* IrPdHf2 (Fm-3m): r2SCAN meta-GGA volume 17.7 Å³ per atom
* monoclinic NiP2 (C2/c), biaxially strained by +1.5% in the (010) plane: r2SCAN meta-GGA volume 15.0 Å³ per atom [measured: unstrained NiP2 (C2/c): volume = 14.50 Å³/atom (diffraction)]